Computed values

crystal	space group	functional	remark	result	lab value
CuGaO<sub>2</sub> (copper gallium oxide)	I-4m2	r2SCAN+U	with a line 82% as strong at 681 cm⁻¹	position of the strongest IR band 631 cm-1	-
Ca<sub>3</sub>Cu<sub>2</sub>O<sub>5</sub>	Immm	r2SCAN+U	with a line 85% as strong at 641 cm⁻¹	position of the strongest IR band 519 cm-1	-
CaCu<sub>2</sub>O<sub>2</sub>	I4<sub>1</sub>/amd	r2SCAN+U	with a line 96% as strong at 604 cm⁻¹	position of the strongest IR band 130 cm-1	-
2H-cuprous ferrite	-	r2SCAN+U	-	position of the strongest IR band 345 cm-1; IR intensity of the strongest mode 1984 km/mol per formula unit; total integrated infrared absorption intensity per unit volume 57.24 km/mol per Å³; strongest IR peak intensity normalized to the sum of all IR intensities 76 %; maximum zone-center phonon frequency without the nonanalytic correction 729 cm-1	CuFeO2 (rhombohedral delafossite, R-3m): highest zone-centre phonon 692.3 cm⁻¹ (single crystal, Raman spectroscopy)
CsZnScS<sub>3</sub>	Cmcm	r2SCAN+rVV10	with a line 91% as strong at 223 cm⁻¹	position of the strongest IR band 201 cm-1	-
InAl<sub>2</sub>BiSb<sub>2</sub>	Imm2	r2SCAN+rVV10	with a line 88% as strong at 302 cm⁻¹	position of the strongest IR band 293 cm-1	-